Calculated properties

MACE-MPA-0 (machine-learned potential) run on SnPtO4 in Cmmm finished: volume = 12.0 Å³ per atom
PBEsol run on MgSnO2 in I4mm finished: volume = 17.0 Å³ per atom
PBEsol run on LaNiGe2Sn in I4mm finished: volume = 20.0 Å³ per atom
LDA run on ScAuGe in F-43m finished: volume = 19.4 Å³ per atom; vs experiment: ScAuGe (P63mc): volume = 18.34 Å³/atom (diffraction)
r2SCAN run on Y6Pd2LiAg3 in I4mm finished: volume = 23.1 Å³ per atom
HSE12s run on ZnHg3Se4 in Amm2 finished: volume = 27.7 Å³ per atom
PBEsol run on Fr2LaInI6 in Fm-3m finished: volume = 51.4 Å³ per atom
r2SCAN run on CoCuIn2 in Imm2 (remark: doubtful) finished: volume = 17.3 Å³ per atom
SOGGA run on Ta3NbAsP3 in Cm finished: volume = 15.7 Å³ per atom
PET-OMAD-S (machine-learned potential) run on BaPtO3 in Cmcm finished: volume = 13.5 Å³ per atom
PBEsol run on Ba2Zn2O2SeTe in P3m1 finished: volume = 23.7 Å³ per atom
PBEsol run on CdHgTe2 in R3m finished: volume = 34.3 Å³ per atom
r2SCAN run on La3AuS6 in P-1, -2.4% biaxial strain in the (001) plane finished: volume = 25.6 Å³ per atom
r2SCAN run on BaTe in Pm-3m finished: volume = 38.2 Å³ per atom; vs experiment: BaTe (Fm-3m): volume = 42.62 Å³/atom (diffraction)
PET-MAD-S 1.6 (machine-learned potential) run on NaLaTe2 in R-3m finished: volume = 34.5 Å³ per atom
PBEsol run on Sr2TaNbF14 in Pm, biaxial ε∥ = +1.5%, (001) plane finished: volume = 13.3 Å³ per atom
rVV10 run on Pb3Sn3SeS5 in Cm finished: volume = 27.8 Å³ per atom
PET-OMat-S (machine-learned potential) run on LaIrGe2Sn in I4mm finished: volume = 22.1 Å³ per atom
PBEsol run on Sr2ZnTeO6 in C2/m finished: volume = 12.5 Å³ per atom
MS1 run on YLaPdCu in F-43m finished: volume = 22.8 Å³ per atom
PBEsol run on Sr3CoO6 in C2/m finished: volume = 13.6 Å³ per atom
PET-OMat-S (machine-learned potential) run on LaLuO3 in Pnma, +2% uniaxial strain along [100] finished: volume = 14.8 Å³ per atom
vdW-DF2 run on Ba2PbGeO6 in P2_1 finished: volume = 19.8 Å³ per atom
r2SCAN+SOC run on Pb3HgS4 in P4/mmm finished: volume = 25.2 Å³ per atom